{"formula": "cubic MgTiNiRh", "sg": "F-43m", "xc": "r2SCAN meta-GGA", "volume [Å³ per atom]": 14}
{"formula": "tetragonal NdCuOSe", "sg": "P4/nmm", "xc": "r2SCAN meta-GGA", "volume [Å³ per atom]": 18}
{"formula": "RbCaCdBr5", "sg": "C2/c", "xc": "r2SCAN+rVV10", "volume [Å³ per atom]": 36}
{"formula": "rhombohedral Sc4Au3In", "sg": "R-3m", "xc": "r2SCAN meta-GGA", "volume [Å³ per atom]": 20}
{"formula": "orthorhombic CaFeGa4", "sg": "Pmma", "xc": "r2SCAN meta-GGA", "volume [Å³ per atom]": 17}
{"formula": "rhombohedral CsLaSeS", "sg": "R3m", "xc": "r2SCAN+rVV10", "volume [Å³ per atom]": 34}
{"formula": "tetragonal Y5CuAl4", "sg": "P4/mmm", "xc": "r2SCAN meta-GGA", "volume [Å³ per atom]": 23}
{"formula": "hexagonal YAuIn", "sg": "P63/mmc", "xc": "r2SCAN meta-GGA", "volume [Å³ per atom]": 23, "experiment": "YAuIn (P-62m): volume = 22.24 Å³/atom (diffraction)"}
{"formula": "orthorhombic K2BaNpO5", "sg": "Immm", "xc": "r2SCAN+U", "volume [Å³ per atom]": 18}
{"formula": "monoclinic CsEuW2O8", "sg": "C2/c", "xc": "r2SCAN meta-GGA", "volume [Å³ per atom]": 14}
{"formula": "tetragonal La2PdPt3Sn4", "sg": "P-4m2", "xc": "r2SCAN meta-GGA", "volume [Å³ per atom]": 23}
{"formula": "tetragonal Sr2MgAg3Bi4", "sg": "P-4m2", "xc": "r2SCAN+rVV10", "volume [Å³ per atom]": 28}
{"formula": "trigonal Ni5Ga2Te4", "sg": "P-3m1", "xc": "r2SCAN+rVV10", "volume [Å³ per atom]": 18}
{"formula": "monoclinic MgCo4O8", "sg": "C2", "xc": "r2SCAN+U", "volume [Å³ per atom]": 10}
{"formula": "hexagonal SrAg2Ga", "sg": "P63/mmc", "xc": "r2SCAN meta-GGA", "volume [Å³ per atom]": 24}
{"formula": "tetragonal La2Ni3ZnAs4", "sg": "P-4m2", "xc": "r2SCAN meta-GGA", "volume [Å³ per atom]": 18}
{"formula": "tetragonal DyCrO4", "sg": "I4122", "xc": "r2SCAN+U", "volume [Å³ per atom]": 13, "experiment": "DyCrO4 (I41/amd): volume = 13.34 Å³/atom (diffraction)"}
{"formula": "K2SrNp2O7", "sg": "I4/mmm", "xc": "r2SCAN meta-GGA", "volume [Å³ per atom]": 17}
{"formula": "monoclinic RbCuMnSe2S", "sg": "P21/m", "xc": "r2SCAN meta-GGA", "volume [Å³ per atom]": 23}
{"formula": "tetragonal CrCu5Ga2", "sg": "P4/mmm", "xc": "r2SCAN meta-GGA", "volume [Å³ per atom]": 13}
{"formula": "rhombohedral ordered Zn3In0.25Ga1.75", "sg": "R-3m", "xc": "r2SCAN meta-GGA", "volume [Å³ per atom]": 17}
{"formula": "Sr2EuNbO6", "sg": "P21/c", "xc": "r2SCAN meta-GGA", "volume [Å³ per atom]": 14}
{"formula": "SrZnIrO5", "sg": "C2/c", "xc": "r2SCAN meta-GGA", "volume [Å³ per atom]": 13}
{"formula": "orthorhombic CsTbCdSe3", "sg": "Cmcm", "xc": "r2SCAN+rVV10", "volume [Å³ per atom]": 31, "experiment": "volume = 31.23 Å³/atom (153 K, diffraction)"}